Calculated properties

Crystal	Space group	expt.	Functional	Remark	Result
C₃H₄N₂S	Pbca	-	HSE06	-	computed band gap 4.27 eV
MnRuGe	P-62m	-	r2SCAN	-	ε_2^inter(3 eV) 20; ε_2^inter(5 eV) 9.2
La₃Co₄Si₄	I-43m	-	r2SCAN	-	formation energy from the elements -0.60 eV atom⁻¹
Cu₂FeInTe₄	I-4	-	r2SCAN+rVV10	-	average partial charge on copper by Bader partitioning 0.22 e; average partial charge on iron by Bader partitioning 0.77 e; average partial charge on indium by Bader partitioning 0.80 e; average partial charge on tellurium by Bader partitioning -0.50 e
NaLuP₂S₆	P-1	-	r2SCAN	-	C45 0.8 GPa; C46 -0.8 GPa; C56 -3.2 GPa
AlP₃O₉	P-3c1	-	r2SCAN	-	⟨V_Bader⟩(Al) 3.1 Å3; ⟨V_Bader⟩(P) 2.8 Å3; ⟨V_Bader⟩(O) 15.8 Å3
Au₆AlGe	I4/mmm	-	r2SCAN	-	d_NN(Au–Al) 2.69 angstrom; Au–Au nearest-neighbor distance 2.74 angstrom; d_NN(Au–Ge) 2.86 angstrom
abhurite (Sn₂₁O₆(OH)₁₄Cl₁₆)	-	-	r2SCAN shifted to the HSE06 gap	-	refractive index perpendicular to the c axis at 589 nm 2.15; c-axis refractive index at 589 nm 2.29
BaAgAuS₂	Cmme	-	r2SCAN	-	atomic volume 23.4 Å^3/atom
sillenite Bi₁₂CoO₂₀	-	-	r2SCAN+U	-	shear modulus 31.4 GPa; Young's modulus E 80.5 GPa; negative ratio of transverse to axial strain 0.28; density ρ 9.06 g cm⁻³; bulk modulus under hydrostatic loading 61.6 GPa; universal anisotropic index 0.67
BaZnAl3	I4mm	-	r2SCAN	-	magnitude of the Zn quadrupole coupling constant 3.01 MHz; Zn NQR frequency ν_NQR (highest line) 0.902 MHz
La₆ZnIn	I4/mmm	-	r2SCAN	-	DOS at the Fermi level 0.78 per eV per atom
Sr2Au3Zn4Al	P-4m2	-	r2SCAN	metallic, and in good metals electrons carry most of the heat	bulk-to-shear modulus ratio 3.47; longitudinal sound velocity v_L 3.42 km s⁻¹; v_t 1.56 km s⁻¹; average sound speed v_avg 1.76 km s⁻¹; characteristic Debye temperature Θ 190 K; lower limit of lattice thermal conductivity 0.48 W m⁻¹ K⁻¹
Sm(HSeO₃)(SeO₃)·2H₂O	P2₁2₁2₁	-	r2SCAN+rVV10 shifted to the HSE06 gap	4f levels left out	direct absorption edge (α = 1 μm⁻¹) 6.08 eV; computed onset energy in excess of the band gap E_g 0.08 eV; direct absorption edge (α = 10 μm⁻¹) 6.33 eV; direct-transition absorption coefficient α(589 nm) 0.00 per μm; ideal solar cell efficiency for a 0.5 μm thick absorber with direct absorption only 0.0 %
Y6P3TeSe2	C2/m	-	r2SCAN	-	color coordinate L* 52; a* -7; CIELAB yellow-blue coordinate b* -11; chroma C* 12
KAlH₄	I4₁/a	-	r2SCAN	-	d_NN(Al–H) 1.63 angstrom; d_NN(K–H) 2.70 angstrom
InSn₂Bi	Pmmn	-	r2SCAN+rVV10	-	N(E_F) with SOC 0.45 per eV per atom
LaSe2S	Cmcm	-	r2SCAN+rVV10	-	B_0 54 GPa
CsSm2Ag3Te5	Cmcm	-	r2SCAN+rVV10	-	m_e*[100] 0.24 m₀; c-axis electron effective mass 1.3 m₀; effective mass of electrons along the crystallographic b axis 1.5 m₀
RbCuRuF₆	C2/c	-	HSE06	-	computed band gap 2.39 eV
triclinic NbS₃	-	band gap = 1.0 eV (photoconduction edge); NbS3 (type II, P21/m): band gap = 0.38 eV (Peierls gap 2Δ of the charge-density-wave state)	GW (G0W0 from r2SCAN)	-	computed lowest direct bandgap 1.37 eV; spectral weight of the quasiparticle peak at the VBM 0.74; quasiparticle residue at the bottom of the conduction band 0.75; computed E_g^SOC 1.10 eV; computed minimum vertical band gap in the presence of SOC 1.37 eV
CaMgZn	P4/nmm	-	r2SCAN	-	d_NN(Mg–Zn) 2.85 angstrom; d_NN(Ca–Zn) 3.22 angstrom
scheelite-type NaLaMo2O8	I-4	-	r2SCAN	-	5d-projected electron count per La site in the occupied bands 1.0; normalized first moment of the occupied La 5d projected density of states about the VBM -2.78 eV; 4f-projected electron count per La site in the occupied bands 0.2; normalized first moment of the occupied La 4f projected density of states about the VBM -1.73 eV; 4d-projected electron count per Mo site in the occupied bands 3.4; normalized first moment of the occupied Mo 4d projected density of states about the VBM -3.63 eV
CsRb(IO₃)₂	Pm	-	r2SCAN	-	r2SCAN band gap before spin-orbit correction 3.29 eV
V2W3Mo2	C2/m	-	r2SCAN	-	magnitude of the Mo quadrupole coupling constant 0.915 MHz; Mo NQR frequency ν_NQR (highest line) 0.243 MHz
Sr8IrPd2	C2/m	-	r2SCAN+rVV10	-	electric field gradient V_zz at Pd 5.78 ×10²¹ V/m²; asymmetry parameter of the electric field gradient at Pd 0.55; magnitude of the Pd quadrupole coupling constant 92.3 MHz; Pd NQR frequency ν_NQR (highest line) 26.3 MHz
CsCuCl₂F	Fmmm	-	r2SCAN+rVV10	-	distance to the convex hull 51 meV/atom; cohesive energy 3.42 eV atom⁻¹; density ρ 4.09 g cm⁻³
CuNiAlF₆	P-31c	-	r2SCAN+U	-	d_NN(Al–F) 1.82 angstrom; d_NN(Ni–F) 2.01 angstrom; d_NN(Cu–F) 2.25 angstrom
Cs3AuHF	P21/m	-	HSE06	-	computed band gap 3.09 eV
FeCr₂SeS₃	Imm2	-	r2SCAN	-	computed band gap 0.36 eV
NaFe(SO₄)F	C2/c	-	r2SCAN+U	-	avg. spin mag. moment per Fe (own + induced) 4 μB
NiRh₁₂Ir₃	P4/mmm	-	r2SCAN	-	plasma frequency 6.61 eV; root-mean-square Fermi velocity 4.53 ×10⁵ m/s; ρ_0 × λ 5.50 ×10⁻¹⁶ Ω m²; minimum plasma frequency 5.76 eV; maximum plasma energy ħω_p 6.99 eV; ρλ product along the best axis 4.98 ×10⁻¹⁶ Ω m²